DFT results

DFT (PBEsol) run on Co2B (I4/mcm), +2.4% biaxial strain in the (001) plane, other dimensions held finished: density of states N(E) averaged over approximately EF ± 0.2 eV = 1.203 states/eV per atom, spin polarisation in the vicinity of the Fermi level = -53.84 %, max. atomic spin moment ms = 1.010 μB, MAE per atom (> 0 for easy axis) = -0.063 meV per atom, MCA energy density (+ easy axis, − easy plane) = -1.150 MJ/m³, atomic orbital magnetic moment (most magnetic element) = 0.038 μB; vs measured: unstrained Co2B (tetragonal CuAl2-type, I4/mcm): ordered moment = 0.8 μB (for Co)
TM run on Mn2N (P63/mmc) (remark: doubtful: the cell isn't fully relaxed) finished: V/N = 9 Å3/atom
HSE06 hybrid DFT run on BaCaCdAs2 (Cmc21) finished: theoretical electronic band gap = 1.4 eV
PET-OMat-S (machine-learned potential) run on In5GaAlP7 (R3m) finished: elastic stiffness coefficient c44 = 30.53 GPa, Poisson's ratio (Hill) = 0.270, Vickers hardness predicted by an empirical model = 5.160 GPa, polycrystalline longitudinal elastic wave velocity vl = 5.055 km s⁻¹, polycrystalline transverse sound velocity = 2.836 km s⁻¹, Debye temperature from elastic constants = 322.3 K